We ran DFT (r2SCAN) on Ca3Sn2PbTe6 (C2/m) (+0.5% biaxial strain in the (001) plane) and found that its lowest zone-centre optic mode frequency (negative when imaginary) is -41.96 1/cm. We ran PET-OMAD-S (machine-learned potential) on NbNO (I41md) and found that its average lattice thermal conductivity at 300 K is 5.468 W/(m·K), its 300 K lattice thermal conductivity (LTC) transverse to the c axis is 7.106 W/(m·K), its lattice thermal conductivity in the c direction at 300 K is 2.192 W/(m·K) and its average κL at 300 K (isotopically pure) is 5.469 W/(m·K). Experimentally, ZrO2 (P21/c) has a volume of 11.73 Å³/atom (298 K, diffraction). We ran DFT (r2SCAN) on anatase-type zirconia and found that its V/N is 14.4 Å³/atom. When BaMgS2O8 (P-3m1) is calculated with MS-B86bl, the formation enthalpy is -2.04 eV/atom. When ZrTi2Ag3Zn3In3 (Cmm2) is calculated with hybrid DFT (HSE06), the V/N is 18.1 Å³/atom. We ran SOGGA11 on CaAlPO (P63mc) and found that its directional harmonic mean hole mass ⟨1/mh*⟩⁻¹ is 0.398 m0. When Sc4ZrC4 (I4/m) is calculated with LAK, the mean density of states in a window of roughly ±0.2 eV centred on EF is 0.678 states/eV per atom. We ran MS-PBEl on PdCu7 (Fm-3m) and found that its V/N is 11.9 Å³/atom. We ran SevenNet-l3i5 (machine-learned potential) on Cu2Co2PtNi (P4/mmm) ((001)-plane biaxial strain: -0.5%) and found that its V/N is 12.2 Å³/atom. When NbRu5 (Cmmm) is calculated with MACE-MPA-0 (machine-learned potential), the V/N is 14.8 Å³/atom. We ran DFT (PBEsol) on Sc2Au2ZnCu (I4/mmm) and found that its V/N is 16.6 Å³/atom. We ran DFT (PBEsol) on Cu2AuSbSe4 (I-42m) (remark: doubtful: the cell and its end members may not have kept one structure) and found that its mixing energy relative to Cu3SbSe4 and Au3SbSe4 in the I-42m structure is 3.452 meV atom⁻¹. When VSi2 (Fddd) (-1.5% biaxial strain in the (100) plane, other dimensions held) is calculated with hybrid DFT (HSE06), the mean density of states in a window of roughly ±0.2 eV centred on EF is 0.265 states/eV per atom, the energy relative to the unstrained structure is 8.972 meV atom⁻¹ and the mean in-plane stress σ∥ (positive = tensile) is -8.008 GPa. We ran PBE0 on BaCa3H4N4 (I4mm) and found that its calculated bandgap energy is 3.66 eV. We ran SevenNet-l3i5+D3(BJ) (machine-learned potential) on ScAl2CNO (R-3m) (ε_[11-20] = +3%, uniaxial) and found that its energy relative to the unstrained structure is 8.323 meV atom⁻¹ and its longitudinal stress in uniaxial tension (+) or compression (−) is 8.016 GPa. Experiment gives unstrained SiO2 (C2/c) a volume of 12.67 Å³/atom (298 K, diffraction). We ran hybrid DFT (HSE06) on moganite (silica) ((100)-plane biaxial strain: +3%) (remark: doubtful) and found that its V/N is 14.2 Å³/atom. We ran DFT (LDA) on PdZn2 (Fm-3m) and found that its calculated bandgap energy is 0.00 eV. We ran DFT (PBEsol) on RbClF (I4/mmm) and found that its G_VRH is 9.12 GPa, its VRH-averaged elastic modulus E is 24.00 GPa, its second-order elastic constant C11 is 33.56 GPa, its second-order elastic constant C12 is 15.69 GPa and its second-order elastic constant C13 is 9.98 GPa. When Ti2NbWN2 (P4mm) is calculated with hybrid DFT (HSE06), the calculated bandgap energy is 0.00 eV. When CsLaTe2 (R3m) is calculated with hybrid DFT (HSE06), the calculated bandgap energy is 2.36 eV. We ran DFT (r2SCAN) on Hf3Ge3N8 (R-3m) ((11-20)-plane biaxial strain: +1.5%) and found that its calculated bandgap energy is 1.74 eV. When Li2Ga2SeS3 (C2) is calculated with TASK, the electron effective mass m* is 0.57 m0. When unstrained Pb3O4 (P42/mbc) is measured, the static permittivity is 17.8 (at 400 MHz). We ran DFT (r2SCAN) on red lead (Pbam) (biaxially strained by +1.5% in the (100) plane, cell otherwise fixed) and found that its static dielectric constant ε0 is 23.3. We ran PET-OMat-S (machine-learned potential) on HfPdNi2Ge2 (P4mm) and found that its G_VRH is 38.18 GPa, its VRH-averaged elastic modulus E is 105.7 GPa, its second-order elastic constant C11 is 181.1 GPa, its second-order elastic constant C12 is 120.3 GPa, its second-order elastic constant C13 is 139.6 GPa and its second-order elastic constant C33 is 223.2 GPa. We ran DFT (PBEsol) on distrontium cuprate (Immm) (+2% axial strain along [001] at fixed cross-section) (remark: without LO-TO splitting) and found that its top zone-centre optical mode is 521 1/cm. When In2SbTe (P4/mmm) is calculated with TM, the formation enthalpy is -0.16 eV/atom. When BaSrMg4Ag6 (P6/mmm) ((10-10)-plane biaxial strain: +3%) is calculated with OFR2, the mean density of states in a window of roughly ±0.4 eV centred on EF is 0.471 states/eV per atom. We ran PET-MAD-S 1.6 (machine-learned potential) on NaF3 (R-3m) and found that its V/N is 11.8 Å³/atom. We ran DFT (r2SCAN) on Y2ScCu2AgO6 (C2) and found that its electron effective mass m* is 0.74 m0. When HfMoGe2 (Imm2) is calculated with DFT (r2SCAN), the V/N is 18.2 Å³/atom. We ran DFT (PBEsol) on Ba4P2FBr (P2/m) and found that its bulk modulus K is 29 GPa. When TiSnSe4 (C2/m) (biaxially strained by +2.4% in the (100) plane, cell otherwise fixed) is calculated with HSE06+D3(BJ), the calculated bandgap energy is 0.00 eV.